DFT results

Crystal; Space group; System; Theory; Remark; Result; expt.
monoclinic RbBeI3; No. 12; neutral V_I center (3-fold site), 30 atoms per supercell; HSE06 hybrid DFT; -; "calculated widest DOS gap near the Fermi level EF 2.123 eV; calculated E_gap (HOMO-LUMO) 2.123 eV; total magnetization of the cell 1 μ_B; largest single-site spin moment (m_max) 0.213 μ_B"; -
monoclinic Fe2Co2Al7; No. 12; (010) surface plane, 11.1 Å thick layer; DFT (PBEsol); -; workfunction 4.15 eV; -
rhombohedral MgPdF6; No. 148; (10-10) surface plane, 4.3 Å thick layer; HISS; -; calculated electronic band gap 1.85 eV; -
monoclinic Y3Sc4AlN8; No. 3; neutral V_Y center (site 2 of 3), 32 atoms per supercell; HSE06 hybrid DFT; doubtful: the moment doesn't fit the electron count, so bands are partly filled on this k-mesh; "calculated widest DOS gap near the Fermi level EF 0.389 eV; calculated E_gap (HOMO-LUMO) 0.000 eV; total magnetization of the cell 1.75 μ_B; largest single-site spin moment (m_max) 0.286 μ_B"; -
rhombohedral BaRh4O8; No. 166; Se_O center (site 1 of 2), 1 out of 16; SevenNet-l3i5 (machine-learned potential); -; substitutional energy 1.88 eV; -
NaLiTi2Ir2Sn2; P-4m2; -; DFT-LDA; doubtful: it includes the strain energy of another functional's geometry; alloy formation enthalpy from the F-43m parent compounds LiTiIrSn and NaTiIrSn 7.693 meV atom⁻¹; -
orthorhombic LaCo2GeN; No. 63; -; r2SCAN meta-GGA; -; heat of formation -0.64 eV/atom; -
monoclinic ZrTiSe4; No. 10; Nb_Zr center, 1 out of 4; HSEsol; -; electronic density of states near the Fermi level (within about 0.4 eV) 0.280 states/eV per atom; -
HfSn2S3Se3; R3; sheet, 2 layers; DFT-LDA; doubtful; valence band maximum below the vacuum level 6.13 eV; -
Ba2YS3; -; (10-10)-oriented slab, thickness ≈ 14 Å, indices referred to the ordered cell, Ca substituted for the outermost Ba; HSE12s+SOC; -; workfunction 3.37 eV; -
cubic TiAgCu4; No. 216; neutral Ag_Cu center, 24-atom supercell, elemental reference states; r2SCAN meta-GGA; -; formation energy 0.85 eV; -
beta-sodium azide; -; (10-10) surface plane, 7.4 Å thick layer; LAK; -; calculated electronic band gap 1.95 eV; -
monoclinic MgZnSiO4; No. 8; -; LAK; doubtful: it includes the strain energy of another functional's geometry; heat of formation -2.54 eV/atom; -
tetragonal TaRuCu2; No. 139; (100) surface plane, 9.1 Å thick layer; DFT (PBEsol); -; electronic density of states near the Fermi level (within about 0.2 eV) 0.591 states/eV per atom; -
tetragonal YRuPdSi2; No. 119; Ga_Si center, 1 out of 10; DFT (PBEsol); -; substitutional energy 0.75 eV; -
tetragonal Hf2TiNi; No. 123; Nb_Hf center, 1 out of 16; DFT (PBEsol); doubtful: the cells may differ in a second way, such as a distortion that only some of them made, so their differences needn't come from the stated change; substitutional energy 0.35 eV; -
SrBi2S4; R-3m; Sb substituting for Bi, 1 in 8; DD-RSH-CAM; -; "calculated widest DOS gap near the Fermi level EF 1.812 eV; calculated E_gap (HOMO-LUMO) 1.812 eV"; -
monoclinic Mg2Au3Ag3Hg; No. 8; -; MACE-MPA-0 (machine-learned potential); -; "isotropic shear modulus μ (Hill approximation) 22.25 GPa; Hill Young's modulus EH 61.18 GPa; Γ-point frequency of the computational cell's topmost phonon branch 205.2 cm^-1; VRH Poisson's ratio 0.375; polycrystalline longitudinal elastic wave velocity vl 3.086 km s⁻¹; polycrystalline transverse sound velocity 1.382 km s⁻¹"; -
3R delafossite YCuO2; -; -; HSE06 hybrid DFT; -; "cell length a 3.527 angstrom; c 17.08 angstrom"; a = 3.53, c = 17.13 Å (3-layer polytype, powder)
monoclinic InAlSb2; No. 6; Sn_In center (site 3 of 3), 1 out of 12; HSE06 hybrid DFT; -; "calculated widest DOS gap near the Fermi level EF 0.924 eV; calculated E_gap (HOMO-LUMO) 0.000 eV"; -
cubic LaScAgGa; No. 216; -; TM; -; "electronic density of states near the Fermi level (within about 0.2 eV) 0.989 states/eV per atom; average vF 2.135 10⁵ m/s"; -
hexagonal Nb3Te4; No. 176; Mg_Nb center, 1 out of 18; HSE06 hybrid DFT; -; substitutional energy 0.36 eV; -
triclinic CdSnPSb; No. 1; Bi_Sn center, 1 out of 10; r2SCAN meta-GGA; doubtful; substitutional energy 1.06 eV; -
tetragonal CdZnS2; No. 115; neutral V_Cd center, 32-atom supercell, elemental reference states; r2SCAN meta-GGA; -; formation energy 4.32 eV; -